Mn2Ir4HgGe [R-3m], +3% biaxial strain in the (0001) plane; r²SCAN; mean atomic volume 15.3 Å³/atom
AlWCo6 [P4/mmm]; r²SCAN; near-Fermi-level density of states (DOS, window half-width ≈ 0.2 eV) 0.739 states/eV per atom; spin polarization P close to the Fermi level -73.76 %; largest single-site spin moment (m_max) 1.554 μ_B
ordered W0.25Mo0.75SeTe [P-6m2], -1% biaxial strain in the (0001) plane; rev-vdW-DF2; strain perpendicular to the (0001) plane 0.468 %
rock-salt vanadium carbide; optB86b-vdW; formation energy -0.53 eV/atom; vs lab value: formation enthalpy = -100.9 kJ/mol (298 K)
Zr2Sn3S5Se5 [P3m1]; LDA; electron band mass 0.57 m0
In2Ga3P5 [R3m]; GGA-PBEsol; mean atomic volume 22.2 Å³/atom
CoZnAsBr [R3m], +1.2% biaxial strain in the (0001) plane; GGA-PBEsol; calculated E_gap 0.00 eV
ordered Ge0.5Si0.5O2 [Cc], -0.8% biaxial strain in the (001) plane; revPBE; calculated E_gap 4.08 eV
ScIn3Ga2P6 [Cm]; PET-OMAD-S+D3(BJ) (machine-learned potential); mean atomic volume 22.9 Å³/atom
Mo2N [R-3m]; GGA-PBEsol; near-Fermi-level density of states (DOS, window half-width ≈ 0.2 eV) 0.561 states/eV per atom; average Fermi velocity 4.162 10⁵ m/s
SrZrO3 (strontium zirconate) [P4mm]; GGA-PBE; formation energy -3.26 eV/atom; vs lab value: SrZrO3 (Pnma): formation enthalpy = -1767.3 kJ/mol (298 K)
cubic perovskite strontium hafnate; GGA-PBEsol; energy difference ΔE with respect to the I4/mcm phase 32.33 meV atom⁻¹
ordered ScTa0.5Nb0.5O4 [P2], -2.4% uniaxial strain along [100]; GGA-PBEsol; longest Ta–neighbour distance in the first coordination sphere 2.124 Å; mean transverse strain ε_trans 1.002 %
La2Sn [P63/mmc]; r²SCAN (remark: without LO-TO splitting); highest Γ-point phonon frequency 129 cm⁻¹
rhombohedral bismuth selenide, -1% biaxial strain in the (0001) plane; GFN1-xTB (tight binding); mean atomic volume 25.5 Å³/atom; vs lab value: unstrained Bi2Se3 (R-3m): volume = 28.38 Å³/atom (diffraction)
Fe3CoNi2 [C2/m], +2% uniaxial strain along [001]; PET-OMat-S (machine-learned potential); mean atomic volume 11.3 Å³/atom